When HfTa3Pt4Si4 (Pm, monoclinic) is calculated with hybrid DFT (HSE06), the volume is 15.2 Å³/atom.

We ran DFT (r2SCAN) on TaNb2Mo3 (P4/mmm) and found that its volume is 16.7 Å³/atom.

We ran PET-OMAD-S (machine-learned potential) on BaPd2GeAs (I4/mmm, tetragonal) and found that its volume is 20.4 Å³/atom.

We ran MACE-MPA-0 (machine-learned potential) on Fe6Co (I4/mmm, tetragonal) and found that its volume is 11.8 Å³/atom.

When Pd3Cd (P6_3/mmc, hexagonal) is calculated with PET-MAD-S 1.6 (machine-learned potential), the volume is 15.9 Å³/atom.

We ran DFT (r2SCAN) on MgSc3In (Cmcm, orthorhombic) and found that its volume is 23.1 Å³/atom.

We ran DFT-PBEsol on KAuSe2 (P4/mbm, tetragonal) and found that its volume is 27.1 Å³/atom. Experiment gives it a volume of 27.16 Å³/atom (diffraction).

We ran DFT-PBEsol on Sr4SiGeO8 (F222) and found that its volume is 15.4 Å³/atom.

We ran DFT (r2SCAN) on PtPdIn (C2/m, monoclinic) and found that its volume is 16.6 Å³/atom.

When KRbCdCl2Br2 (Cmcm, orthorhombic) is calculated with hybrid DFT (HSE06), the volume is 33.3 Å³/atom.

When Al3In2NAs3Sb (Cm) is calculated with DFT (r2SCAN), the volume is 22.7 Å³/atom.

We ran SevenNet-l3i5 (machine-learned potential) on CoSnPb (P4/mbm, tetragonal) and found that its volume is 20.4 Å³/atom.

When Pt3S3TeSe2 (Cm, monoclinic) is calculated with DFT (LDA), the volume is 19.7 Å³/atom.

When Mg3ZnCd2S3Se3 (Cm, monoclinic) is calculated with PET-OMAD-S (machine-learned potential), the volume is 24.4 Å³/atom.

When LaRuNAs (P4/nmm, tetragonal) is calculated with PET-OMat-S (machine-learned potential), the volume is 17.5 Å³/atom.

We ran hybrid DFT (HSE06) on MgCd2S3 (P-3m1, trigonal) and found that its volume is 19.4 Å³/atom.